DFT results

AgAuS₂ in C2/m, -1% uniaxial strain along [100]
functional: r2SCAN+D3(BJ)
volume: 19.9 Å³ per atom

Hf₂MoRu in P4/mmm
functional: vdW-DF-cx
volume: 17.2 Å³ per atom

CuAuSn in R3̄m
functional: GGA-PBEsol
volume: 18.7 Å³ per atom

Ba₂CdWO₆ in I4/m, at 4 GPa
functional: r²SCAN
volume: 14.2 Å³ per atom

Hf₄Cr in I4/m
functional: GGA-PBEsol
volume: 19.3 Å³ per atom

CsBaCO₃F in P6̄m2
functional: SevenNet-l3i5 (machine-learned potential)
volume: 20.7 Å³ per atom

NbMoSi₄C₆ in Pmm2
functional: GGA-PBEsol
volume: 11.3 Å³ per atom

Ni2B in I4/mcm, +2% biaxial strain in the (001) plane
functional: GGA-PBEsol
volume: 8.7 Å³ per atom
experiment: unstrained Ni2B (I4/mcm): volume = 8.82 Å³/atom (diffraction)

Mo4S3SeTe4 in P3m1, +0.8% biaxial strain in the (0001) plane
functional: rVV10
volume: 22.8 Å³ per atom

Ac₃O₄Br in P4/mmm
functional: GGA-PBEsol
volume: 21.3 Å³ per atom

B2 VRu
functional: rev-vdW-DF2
volume: 13.3 Å³ per atom
experiment: volume = 13.50 Å³/atom (diffraction)

orthorhombic NiGe, +2% uniaxial strain along [001]
functional: OFR2
volume: 13.3 Å³ per atom
experiment: unstrained NiGe (Pnma): volume = 13.40 Å³/atom (diffraction)

Ca2MgPd2 in Immm
functional: GGA-PBEsol
volume: 22.0 Å³ per atom

Ba2MgInZn2Ga4 in C222
functional: HSE
volume: 24.1 Å³ per atom

ordered Sc₀.₇₅In₀.₂₅N in Pm3̄m
functional: MACE-MPA-0+D3(BJ) (machine-learned potential)
volume: 11.5 Å³ per atom

La₂GaGe₃ in C2
functional: HSE
volume: 23.6 Å³ per atom

Cs2Ga2SeTe3 in C2
functional: DFT-LDA
volume: 35.0 Å³ per atom

Ni2PdSn in P4/mmm
functional: r²SCAN
volume: 13.8 Å³ per atom

Zr₂TaC₃ in Immm
functional: r²SCAN
volume: 12.3 Å³ per atom

Pb₃SnS₂Se₂ in Cmmm, at 4 GPa
functional: HISS+SOC
volume: 25.4 Å³ per atom

Li2PbF6 in P-31m
functional: SevenNet-l3i5 (machine-learned potential)
volume: 12.0 Å³ per atom

TaW₃ in Cmcm
functional: vdW-DF-cx
volume: 16.3 Å³ per atom

HgSnS₂ in R3̄m
functional: PET-OMat-S (machine-learned potential)
volume: 23.2 Å³ per atom

AgCs₂AlF₆ in Fm3̄m
functional: GGA-PBEsol
volume: 16.2 Å³ per atom

Cd₂SO in P4̄m2
functional: r²SCAN
volume: 20.5 Å³ per atom

HfTiGe₂O₈ in I4̄, at 2 GPa
functional: GGA-PBEsol
volume: 9.8 Å³ per atom

AgTl₂AlF₆ in Fm3̄m
functional: PET-MAD-S 1.6 (machine-learned potential)
volume: 15.2 Å³ per atom

In3AlN4 in P-43m
functional: GGA-PBEsol
volume: 14.1 Å³ per atom

Bi8PdRh3 in C2/m
functional: r2SCAN+D3(BJ)-ATM
volume: 24.3 Å³ per atom

CaGeIn₄S₈ in R3m
functional: GGA-PBEsol
volume: 23.6 Å³ per atom

Fr₂AsP₂ in Fmmm
functional: HSE
volume: 39.8 Å³ per atom

Pt₂Ni₄AlGe₅ in I4/mmm
functional: r²SCAN
volume: 13.4 Å³ per atom